Computed values

In2Si2S5O in Cm by r2SCAN+D3(BJ)-ATM => calculated direct gap Eg,dir 1.635 eV
YGa in Cmcm, no. 63 by HSE => mean density of states in a window of roughly ±0.2 eV centred on EF 0.590 states/eV per atom, average band velocity magnitude at EF 3.126 10⁵ m/s, G_VRH 50.79 GPa, Young's modulus (Voigt–Reuss–Hill average) 122.7 GPa, Poisson's ratio from the Hill-averaged bulk and shear moduli 0.208, longitudinal sound velocity vl (polycrystalline) 5.022 km/s
FeCoNi6 in Cmcm, no. 63 by MACE-MPA-0 (machine-learned potential) => V/N 11.1 Å³ per atom
copper diiodide (CuI2) in C2/m, no. 12 by rev-vdW-DF2 => calculated bandgap 0.00 eV
Cs2Hg2Br2I3Cl in Pm, +1.6% uniaxial strain along [001] by GGA-PBEsol => V/N 43.8 Å³ per atom
CdGeAl2O5 in P3m1 by rev-vdW-DF2 => heat of formation -2.03 eV atom⁻¹
MnFe3Ni12 in P4/mmm, no. 123 by CHGNet 0.3.0 (machine-learned potential) => V/N 11.0 Å³ per atom
NaLiSc2S4 in P3m1, -4.5% biaxial strain in the (0001) plane by sX-LDA => calculated bandgap 1.71 eV
C40 chromium disilicide in P6_222, no. 180, (0001)-plane biaxial strain: +1.5% by GGA-PBEsol => calculated direct gap Eg,dir 0.453 eV [observed: unstrained CrSi2 (P6222): smallest direct gap = 0.67 eV (optical absorption)]
nickel titanium trioxide (NiTiO3) in R32, no. 155, (0001)-plane biaxial strain: -3% by GGA-PBEsol (remark: not the ground state) => V/N 9.5 Å³ per atom [observed: unstrained NiTiO3 (R-3): volume = 10.08 Å³/atom (diffraction)]
BaAuP in P-6m2, no. 187 by r²SCAN => a-axis length 4.416 angstrom, lattice constant c 13.72 angstrom, calculated density 7.857 g/cm³, mean distance to the closest neighbouring atom 2.839 angstrom, min. P–1NN distance 2.549 angstrom, first-shell P bond distance (max.) 2.549 angstrom
Cr6SnP in Pm-3, no. 200 by r²SCAN (remark: doubtful) => bulk modulus B 198 GPa